Compound	Symmetry	System	Method	Remark	Result	experimental value
Cd4Zn4S3Se5	P3m1	-	DD-r2SCANH	-	theoretical widest gap in the density of states around EF 2.220 eV; theoretical energy gap between occupied and unoccupied states 2.220 eV	-
RhF3	Fd-3m	O-for-F substitution, 4.17% O doping	HSE06	-	theoretical widest gap in the density of states around EF 2.467 eV; theoretical energy gap between occupied and unoccupied states 2.467 eV; total magnetic moment per cell 1 Bohr magnetons; max. atomic spin moment ms 0.560 Bohr magnetons	-
pyrite-type PtP2	Pa-3	-	PBE0@PBE	-	theoretical widest gap in the density of states around EF 2.219 eV; theoretical energy gap between occupied and unoccupied states 2.219 eV	-
Ga5Al3As7Sb	Pm	In-for-Al substitution (site 1 of 3), 1 of 6 replaced	PBEsol	-	theoretical widest gap in the density of states around EF 0.233 eV; theoretical energy gap between occupied and unoccupied states 0.233 eV	-
Pb2As3O6Br	P2_1/m	S-for-Br substitution, 1 of 4 replaced	PBEsol	-	theoretical widest gap in the density of states around EF 2.549 eV; theoretical energy gap between occupied and unoccupied states 0.323 eV	-
LaBi2AlO6	R3	neutral La-on-Bi antisite (site 1 of 2), 30-atom cell	HSE06	-	theoretical widest gap in the density of states around EF 3.735 eV; theoretical energy gap between occupied and unoccupied states 3.735 eV	-
Ga7Te10	R32	-	HSE06	-	theoretical widest gap in the density of states around EF 1.624 eV; theoretical energy gap between occupied and unoccupied states 1.624 eV	-
Rb2CuAuCl2Br4	I4/mmm	Se-for-Br substitution, 1 of 12 replaced	PBEsol	doubtful	theoretical widest gap in the density of states around EF 0.878 eV	-
rock-salt CdS	Fm-3m	Se substituting for Cd, 1 in 27	r2SCAN+rVV10	-	theoretical widest gap in the density of states around EF 0.361 eV; theoretical energy gap between occupied and unoccupied states 0.361 eV	undoped CdS (P63mc): band gap 2.42 eV
La2YScO6	Pm	-	M06-HF	-	theoretical widest gap in the density of states around EF 11.97 eV; theoretical energy gap between occupied and unoccupied states 11.97 eV	-
beta-GaSe	P6_3/mmc	-	HSE06+D3(BJ)	-	theoretical widest gap in the density of states around EF 1.894 eV; theoretical energy gap between occupied and unoccupied states 1.894 eV	band gap 1.94 eV (photoconductivity onset)
HP-clinoenstatite MgSiO3	-	Fe-for-Si substitution, 8.33% Fe doping	HSE06	-	theoretical widest gap in the density of states around EF 2.364 eV; theoretical energy gap between occupied and unoccupied states 2.364 eV; total magnetic moment per cell 4 Bohr magnetons; max. atomic spin moment ms 3.199 Bohr magnetons	undoped MgSiO3 (enstatite, Pbca): band gap 8.8 eV (300 K, normal-incidence specular reflectance)
LiZrRhSn	F-43m	Co-for-Rh substitution, 1 of 8 replaced	HSE06	-	theoretical widest gap in the density of states around EF 1.598 eV; theoretical energy gap between occupied and unoccupied states 1.598 eV	-
SeS	P1	Sb-for-Se substitution (site 1 of 3), 1 of 12 replaced	SCAN0	doubtful: a missing or small moment may come from starting with too little spin, or none	theoretical widest gap in the density of states around EF 1.529 eV; theoretical energy gap between occupied and unoccupied states 0.000 eV; total magnetic moment per cell 0.000 Bohr magnetons; max. atomic spin moment ms 0.000 Bohr magnetons	-
Nb2AgF12	-	two-dimensional structure	PBEsol	-	theoretical widest gap in the density of states around EF 3.698 eV; theoretical energy gap between occupied and unoccupied states 0.000 eV	-
Cd3ZnSe2Te2	R3m	neutral Se vacancy (site 1 of 2), 32-atom cell	HSE06	-	theoretical widest gap in the density of states around EF 1.046 eV; theoretical energy gap between occupied and unoccupied states 1.046 eV	-
tetradymite (Bi2Te2S)	R-3m	Si-for-Bi substitution, 1 of 14 replaced	HSE06+D3	-	theoretical widest gap in the density of states around EF 0.454 eV; theoretical energy gap between occupied and unoccupied states 0.454 eV; total magnetic moment per cell 1 Bohr magnetons; max. atomic spin moment ms 0.153 Bohr magnetons	undoped Bi2Te2S (R-3m): band gap 0.22 eV (polycrystal, from the Seebeck coefficient against temperature)
Th3P4-type Th3As4	-	Bi-for-As substitution, 12.5% Bi doping	HSEsol	-	theoretical widest gap in the density of states around EF 0.375 eV; theoretical energy gap between occupied and unoccupied states 0.375 eV	undoped Th3As4 (I-43d): band gap 0.43 eV (experimental value quoted from the Gmelin handbook)
CaSO4	P6_422	Y-for-Ca substitution, 1 of 6 replaced	B1WC	-	theoretical widest gap in the density of states around EF 6.380 eV; theoretical energy gap between occupied and unoccupied states 0.842 eV; total magnetic moment per cell 1 Bohr magnetons; max. atomic spin moment ms 0.563 Bohr magnetons	-
Ra2ZrSnO6	Fm-3m	K-for-Ra substitution, 1 of 8 replaced	r²SCAN	-	theoretical widest gap in the density of states around EF 4.429 eV; theoretical energy gap between occupied and unoccupied states 0.000 eV	-
Zn2SSe	Cm	neutral Se vacancy (site 2 of 4), 32-atom cell	TPSSh	-	theoretical widest gap in the density of states around EF 2.459 eV; theoretical energy gap between occupied and unoccupied states 2.459 eV	-
Ga7P6As	Cm	-	evGW0@r2SCAN	-	theoretical widest gap in the density of states around EF 2.001 eV; theoretical energy gap between occupied and unoccupied states 2.001 eV	-
MoO3-II	-	-	DSH	-	theoretical widest gap in the density of states around EF 4.124 eV; theoretical energy gap between occupied and unoccupied states 4.124 eV	MoO3 (orthorhombic, Pnma): band gap 3.03 eV (powder, UV-vis diffuse reflectance)
AlSCl	P2_1/m	neutral interstitial H, periodic cell with 48 atoms	DSH	doubtful: a hybrid seldom loses a moment, so this one has probably kept a false state from its start	theoretical widest gap in the density of states around EF 4.688 eV; theoretical energy gap between occupied and unoccupied states 0.000 eV; total magnetic moment per cell 0.000 Bohr magnetons; max. atomic spin moment ms 0.000 Bohr magnetons	-
CdSiP2 chalcopyrite	-	-	HSE12	-	theoretical widest gap in the density of states around EF 2.239 eV; theoretical energy gap between occupied and unoccupied states 2.239 eV	band gap 2.34 eV (chalcopyrite, single crystal, 300 K, optical absorption edge)
ordered Hg0.8Zn0.2Se	I-4m2	-	HISS	-	theoretical widest gap in the density of states around EF 0.523 eV; theoretical energy gap between occupied and unoccupied states 0.523 eV	-
Lu2GeSiO7	Cm	neutral O vacancy defect (site 3 of 5), periodic cell with 33 atoms	HSE06	-	theoretical widest gap in the density of states around EF 5.321 eV; theoretical energy gap between occupied and unoccupied states 5.321 eV	-
BaCuBiTe3	P-1	Sb substituting for Bi, 1 in 6	HSE06	-	theoretical widest gap in the density of states around EF 1.150 eV; theoretical energy gap between occupied and unoccupied states 1.150 eV	-
Ga4Al4TeSe7	P3m1	neutral Ga vacancy defect (site 4 of 4), periodic cell with 48 atoms	HSE06+D3(BJ)	-	theoretical widest gap in the density of states around EF 0.878 eV; theoretical energy gap between occupied and unoccupied states 0.000 eV	-
AcZn2VN4	I-42m	-	r2SCAN0	-	theoretical widest gap in the density of states around EF 3.377 eV; theoretical energy gap between occupied and unoccupied states 3.377 eV	-
Cs2CaSe2	C2/c	As-for-Se substitution, 1 of 12 replaced	r2SCAN+D4	doubtful	theoretical widest gap in the density of states around EF 1.466 eV	-
InGa4P4As	Imm2	Ge-for-Ga substitution (site 3 of 4), 1 of 12 replaced	LDA	-	theoretical widest gap in the density of states around EF 0.559 eV; theoretical energy gap between occupied and unoccupied states 0.000 eV	-